Calculated properties

PBE0 run on InBAl2N4 (space group No. 25) finished: computed band gap = 2.60 eV
PBE run on YRe2SiC (space group No. 63) finished: longest Y bond length in the first coordination shell = 2.724 Å
PBEsol+U run on 3R β-CuCNS (space group No. 160) finished: computed direct band gap = 2.891 eV; vs experimental value: CuCNS (rhombohedral beta-CuCNS, R3m): smallest direct gap = 3.84 eV (film, UV-vis absorption)
rev-vdW-DF2 run on B2NSb (space group No. 187) finished: mean atomic volume = 15.7 Å³/atom
r²SCAN run on Li2BiVO6 (space group No. 83), lattice fixed to that of Li2BiNbO6 finished: mean nearest-neighbor separation = 2.032 Å, mean distance d_avg of the 6 nearest atoms from the V site = 1.923 Å
HSEsol run on In6As5Sb (space group No. 8) (remark: doubtful: the step to a band edge, which was taken from another method's bands, may not hold here) finished: computed band gap = 0.00 eV
PET-OMat-S (machine-learned potential) run on TlSbTe2 (space group No. 166) finished: bulk modulus B_0 = 28 GPa
PBEsol run on CrTiNbN3 (space group P-3m1), +3.6% uniaxial strain along [0001], other dimensions held (remark: doubtful) finished: energy difference ΔE with respect to the unstrained lattice = 14.46 meV per atom
SevenNet-0 (machine-learned potential) run on HfPd5 (space group F-43m) finished: formation enthalpy = -0.46 eV per atom
SCAN run on MnB2 (space group No. 191), shear strain of +4.5% between the [11-20] and [0001] directions (remark: not the ground state) finished: electronic density of states near the Fermi level (within about 0.2 eV) = 0.380 states/eV per atom, ⟨v_F⟩ = 4.244 10⁵ m/s, spin polarisation near the Fermi level = 4.75 %, maximum local spin moment = 2.182 Bohr magnetons; vs experimental value: unstrained MnB2 (P6/mmm): ordered moment = 2.6 μB (for Mn, by neutron diffraction)
r²SCAN run on NiMn (space group No. 123), +1.5% axial strain in the [001] direction finished: maximum local spin moment = 3.301 Bohr magnetons
optB88-vdW run on ZrSnS2Se2, ultrathin sheet, -2% uniaxial strain along the shortest lattice vector (remark: doubtful) finished: workfunction = 5.98 eV
PBEsol run on 2H-SiC, (10-10)-plane biaxial strain: -1.2% finished: lattice parameter c = 4.990 Å, ρ = 3.279 g/cm³, mean nearest-neighbor separation = 1.871 Å, minimum distance from C to its nearest neighbors = 1.871 Å, longest C bond length in the first coordination shell = 1.880 Å, out-of-plane strain ε_⊥ for the (10-10) orientation = 0.413 %; vs experimental value: unstrained SiC (2H wurtzite, P63mc): density = 3.2 g/cm³ (single crystal, X-ray density, X-ray diffraction); unstrained SiC (2H, P63mc): a = 3.076, c = 5.058 Å
PBEsol run on SnGe2O6 (space group No. 5), (010)-plane biaxial strain: +1% finished: energy difference ΔE with respect to the unstrained lattice = 0.453 meV per atom, mean biaxial stress (tension positive) = 0.681 GPa
LDA run on VCo2NiSi2 (space group No. 26), (001)-plane biaxial strain: +1.6% finished: magnetization M = 0.32 Bohr magnetons per atom
PBE0@PBE run on GeSi2O6 (space group No. 21), +1% axial strain in the [001] direction finished: computed direct band gap = 6.979 eV
PBEsol run on ilmenite-type MgSnO3 (remark: without LO-TO splitting) finished: highest phonon wavenumber at q = 0 (without LO–TO splitting) = 616 cm-1
PET-OMat-S (machine-learned potential) run on ThZn4C4 (space group No. 87), lattice fixed to that of ThAl4C4 finished: elastic stiffness constant C11 = 178.2 GPa, elastic stiffness constant C12 = 122.9 GPa, elastic stiffness constant C13 = 114.6 GPa, elastic stiffness constant C33 = 255.2 GPa, elastic stiffness constant C44 = 26.93 GPa
revPBE+D3(BJ) run on GeS2, ultrathin sheet finished: CBM depth below vacuum = 3.78 eV
PBEsol run on Ge2ZrTiO6 (space group R3m), -2.4% uniaxial strain along [0001] finished: average lateral strain = 0.498 %
PBE run on NiAs-type SnCu (space group P63/mmc), at 6 GPa finished: mean atomic volume = 18.1 Å³/atom; vs experimental value: SnCu (P63/mmc) at ambient pressure: volume = 19.33 Å³/atom (diffraction)
PBE run on Mo3P (space group I-42m), +0.5% biaxial strain in the (001) plane finished: electronic density of states near the Fermi level (within about 0.4 eV) = 0.720 states/eV per atom, energy difference ΔE with respect to the unstrained lattice = 0.872 meV per atom, mean biaxial stress (tension positive) = 2.062 GPa
MACE-MPA-0 (machine-learned potential) run on NaCdSb (space group No. 62) finished: mean atomic volume = 27.5 Å³/atom
TPSS run on LiAuSn2 (space group P-3m1), -1.5% uniaxial strain along [0001] finished: electronic density of states near the Fermi level (within about 0.2 eV) = 0.351 states/eV per atom, ⟨v_F⟩ = 9.841 10⁵ m/s, σ (uniaxial, tension positive) = -0.854 GPa